Calculations on Pt$_{3}$Pd$_{5}$ [Cmm2] (-1% biaxial strain in the (001) plane) with MACE-MPA-0 (machine-learned potential) yield an energy relative to the unstrained cell of 2.879 meV/atom and a mean in-plane stress, positive in tension of -2.982 GPa.
Calculations on LaSH [P4/nmm] with r2SCAN+rVV10 yield an elastic constant C13 of 60.49 GPa, an elastic constant C33 of 95.91 GPa, an elastic constant C44 of 48.64 GPa, a Poisson's ratio (Hill average) of 0.278, a longitudinal speed of sound in a polycrystal of 5.218 km/s and a transverse speed of sound in a polycrystal of 2.895 km/s.
Calculations on GaN (+1.5% biaxial strain in the (11-20) plane) with GW (G₀W₀@PBE) yield a theoretical smallest direct gap of 2.821 eV. Measurements on unstrained GaN (wurtzite, P63mc) find a band gap of 3.5 eV.
With SevenNet-0 (machine-learned potential), we obtain for Fe$_{2}$CoPd [P$\bar{6}$m2] a shear modulus (Hill average) of 34.49 GPa, a Young's modulus (Hill average) of 97.35 GPa, an elastic constant C11 of 203.6 GPa, an elastic constant C12 of 171.8 GPa, an elastic constant C13 of 132.1 GPa and an elastic constant C33 of 409.6 GPa.
With rigid-ion Morse (force field), we obtain for MnAl$_{2}$O$_{4}$ spinel (remark: not the ground state) a volume of 9.8 Å³/atom.
Calculations on Ba$_{3}$Al$_{2}$Si$_{2}$ [Immm] (+1% biaxial strain in the (001) plane) with GGA-PBEsol yield a volume of 30.8 Å³/atom. Experiment gives unstrained Ba3Al2Si2 (Immm) a volume of 29.86 Å³/atom (diffraction).
Calculations on cubic HgTe [F$\bar{4}$3m] with SevenNet-0 (machine-learned potential) yield a bulk modulus of 33 GPa. In experiments on it, the bulk modulus is 44 GPa (zincblende).
Calculations on YTaO$_{4}$ [P2$_{1}$] (+1.12% shear strain between [001] and [010]) with PBE0@PBE yield a theoretical smallest direct gap of 5.938 eV. Experimentally, unstrained YTaO4 (C2/c) has an optical gap of 5.0 eV (single crystal, absorption edge from Tauc plots of polarized transmittance).
With GGA-PBEsol, we obtain for Ni$_{3}$Cu$_{3}$Al$_{2}$ [P$\bar{4}$m2] a density of states within about 0.2 eV of the Fermi level of 0.332 states/eV per atom, a shear modulus (Hill average) of 79.59 GPa, a Young's modulus (Hill average) of 207.9 GPa, an elastic constant C11 of 248.1 GPa, an elastic constant C12 of 133.4 GPa and an elastic constant C13 of 154.4 GPa.
Calculations on Sr$_{2}$ZrPbO$_{6}$ [Amm2] with PBEsol0 yield a theoretical band gap of 2.65 eV.
Calculations on Y2InGaO6 [P-6m2] (-1% uniaxial strain along [11-20]) with r²SCAN yield a theoretical smallest direct gap of 3.172 eV.
With GGA-PBEsol, we obtain for ordered Ge$_{1.5}$Si$_{1.5}$N$_{4}$ [P$\bar{6}$] (+1.6% biaxial strain in the (0001) plane) a strain normal to the (0001) plane of -0.632 %.
With PBE+U, we obtain for Sr$_{2}$Mn$_{2}$O$_{5}$ [Pbam] (-1.5% biaxial strain in the (010) plane) (remark: not the ground state) a magnetic moment of 0.89 μB/atom.
Calculations on Cd$_{2}$BiCl [R$\bar{3}$m] with AM05 yield a volume of 27.5 Å³/atom.
With PET-MAD-S 1.6 (machine-learned potential), we obtain for In$_{3}$Ga$_{5}$N$_{4}$As$_{4}$ [P3m1] (+1.5% uniaxial strain along [1-100]) an energy relative to the unstrained cell of 0.972 meV/atom and a uniaxial stress, positive in tension of 1.127 GPa.
With GGA-PBEsol, we obtain for Au$_{2}$AgIn [Pmm2] (+1.2% shear strain between [001] and [100]) a density of states within about 0.2 eV of the Fermi level of 0.263 states/eV per atom, a mean Fermi velocity of 11.52 10⁵ m/s, an energy relative to the unstrained cell of 0.258 meV/atom and a shear stress of 0.426 GPa.